Computed values

DD-r2SCANH gives MgZrN2 (space group I41/amd) a calculated minimum vertical band gap of 1.773 eV.

LAK predicts that Mg3Zn2Se5 (space group R-3m) has a calculated minimum vertical band gap of 1.736 eV.

r2SCAN-L gives cubic Al₃GaN₄ (space group No. 215) (+1.5% equibiaxial strain in (111), other strain components zero) a calculated minimum vertical band gap of 3.458 eV. In experiments on Al3GaN4 (alloy, P63mc), the band gap is 5.2 eV (film, doped, 295 K, photoluminescence).

WC gives Ba2RhTaO6 (space group Fm-3m) a calculated minimum vertical band gap of 1.037 eV.

DSH gives Mg2HfZrN4 (space group P2/m) a calculated minimum vertical band gap of 2.280 eV.

HSE predicts that hexagonal sodium hexafluorohafnate (Na₂HfF₆) (space group No. 189) has a calculated minimum vertical band gap of 9.860 eV.

HSE predicts that aluminum arsenide (AlAs) has a calculated minimum vertical band gap of 2.880 eV. In the lab, it shows a smallest direct gap of 3.0 eV (300 K).

LDA+U gives monoclinic bismuth tetratitanate (Bi₂Ti₄O₁₁) (space group No. 12) (biaxial ε∥ = +1%, (001) plane) a calculated minimum vertical band gap of 2.759 eV.

r²SCAN predicts that Al8P4As3Sb (space group P3m1) (-2.25% uniaxial strain along [11-20]) has a calculated minimum vertical band gap of 0.805 eV.

HSE gives tetragonal BiBa₂K₂Sb (space group No. 115) a calculated minimum vertical band gap of 1.467 eV.

SCAN+rVV10 predicts that orthorhombic Br₃F (space group No. 36) (at 2 GPa) has a calculated minimum vertical band gap of 1.871 eV.

r²SCAN predicts that Cs2PbCl2At2 (space group I4/mmm) has a calculated minimum vertical band gap of 2.696 eV.